Computed values

* Mg2CdHgTe4 in Cm: PET-OMat-S (machine-learned potential) V/N 36 Å^3/atom
* ScPb2NbO6 in Pmm2, uniaxial [010] strain of +1%: DFT-r2SCAN V/N 14 Å^3/atom
* Ge2Si in I-4m2, biaxial ε_∥ = -1%, (001) plane: DFT (LDA) V/N 21 Å^3/atom
* VCoSi in F-43m: MACE-MPA-0 (machine-learned potential) V/N 14 Å^3/atom [measured: VCoSi (Pnma): volume = 12.23 Å³/atom (293 K, diffraction)]
* CaGaGeH in P3m1, biaxial ε_∥ = -1%, (0001) plane: DFT (LDA) V/N 16 Å^3/atom [measured: unstrained CaGaGeH (P3m1): volume = 17.90 Å³/atom (diffraction)]
* CuAu-ordered Ga2SbAs in P-4m2, biaxial ε_∥ = +1.6%, (110) plane: DFT-PBE V/N 27 Å^3/atom
* Nb4AlSiC2 in Pm, 20 GPa: PET-OMAD-S (machine-learned potential) V/N 13 Å^3/atom
* GeSi3O8 in C2/m, biaxial ε_∥ = +1%, (010) plane: PET-MAD-S 1.6 (machine-learned potential) V/N 8 Å^3/atom
* Ni2PCl in P-4m2, biaxial ε_∥ = +1.6%, (110) plane: DFT-PBE V/N 16 Å^3/atom
* KScTi2O6 in P4/mmm: DFT-PBE V/N 12 Å^3/atom
* GeSc2Te4 in I-4m2: DFT-PBEsol V/N 28 Å^3/atom
* wurtzite ZnSe, biaxial ε_∥ = -2%, (0001) plane: Stillinger-Weber (force field) V/N 22 Å^3/atom [measured: unstrained ZnSe (P63mc): volume = 22.39 Å³/atom (diffraction)]
* Mg3CdO4 in Pm-3m, biaxial ε_∥ = +2%, (110) plane: rev-vdW-DF2 V/N 11 Å^3/atom
* ScGaN2 in P3m1: DFT-r2SCAN V/N 13 Å^3/atom
* CaZn3O4 in P3m1: rigid-ion Morse (force field) V/N 13 Å^3/atom
* W3MoSe8 in P-6m2, 8 GPa: GFN1-xTB (tight binding) V/N 17 Å^3/atom